DFT results

Calculations on Cs2Mg2(SO4)3 (space group P63) with r²SCAN yield an average volume per atom of 14.3 Å³ per atom.
With PBEsol, we obtain for Si: the Si(001) surface with 2 Ge, 1 Sb and 1 Si added, structure 86f10c a relative energy (starting structure = 0) of -1.75 eV.
With r2SCAN+rVV10, we obtain for CdLi₂GeSe₄ (space group #82) an average volume per atom of 24.5 Å³ per atom.
Calculations on Sb₂S₃ (space group #164) with GGA-PBE yield a net magnetization of 0.00 μB per atom.
Calculations on silicon–germanium with 25% germanium content, grown at 900 °C and doped with gallium to 10^20.02 atoms/cm³ with r2SCAN yield a log10 of the hole concentration in cm⁻³ of 20.02, a log10 of the solubility limit in cm⁻³ of 20.44 and a dopant chemical potential relative to saturation of -0.209 eV.
With PBEsol, we obtain for GaN: GaN with 1 C, 1 Ga and 1 O added, and 2 N removed, in charge state +1, structure b491dc a relative energy (starting structure = 0) of 2.49 eV.
With HSE, we obtain for NaOH (space group P21) a calculated bandgap energy of 5.71 eV.
With r²SCAN, we obtain for Ni2Ge (space group Pnma) a volumetric mass density of 9.10 g/cc, an energy above the convex hull of competing phases of 3 meV per atom, a crystal binding energy relative to isolated atoms of 4.65 eV per atom and a Fermi-level density of states of 0.51 per eV per atom.
With r²SCAN, we obtain for the (101) face of Pt₂IrMg (space group #123) a work function of 4.64 eV.
Calculations on IrUSi₃ (space group #107) with r²SCAN yield a largest local moment of 2.37 μ_B, a magnetic polarization J of 0.00 T, an absolute spin polarisation at the Fermi level of 0.0 % and a FM stabilisation energy against the most favourable competing order of -6 meV per magnetic atom. In the lab, it shows a saturation moment per atom of 0.132 μB (single crystal, in a saturating field, along c, 2 K, magnetisation).
Calculations on Sn(TeO3)2 (space group P-3) with HSE yield a calculated bandgap energy of 4.01 eV.
With HSE06, with the vacuum from r2SCAN+rVV10, we obtain for the (001) surface of LaOI (space group P4/nmm) a HSE06 ionization potential of the most stable surface of 6.94 eV and an electron affinity χ calculated with HSE06 of 2.53 eV.